First-principles data

compound; space group; case; theory; theoretical band-gap energy [eV]; measured
zirconium tetrachloride; Pca21; -; HSE06; 4.8; -
Pb2SnBr6; I4/mmm; -; HSE06; 3.1; -
F5GaSc2Se2; I-4m2; -; HSE06; 2.3; -
Li4Na5S12Ta3; I-42m; start: r²SCAN; GW (G0W0 from r²SCAN); 4.5; -
HgO8TeV2; P-4; -; HSE06; 3.8; -
BeLa2Mg2Si3; Amm2; -; r2SCAN; 0.0; -
HgPtS2; C2/m; -; HSE06 with spin-orbit coupling; 1.7; -
B2SSe; R3m; -; HSE06; 2.8; -
Fe4SiTi3; P4/mmm; -; r2SCAN; 0.0; -
IrSeSn; P21/c; -; HSE06; 0.9; -
beta-indium monoselenide; P63/mmc; -; HSE06 with spin-orbit coupling; 1.1; band gap 1.34 eV (12 K, photoluminescence)
CaGa2I4; C2/m; -; DD-RSH-CAM with spin-orbit coupling; 2.8; -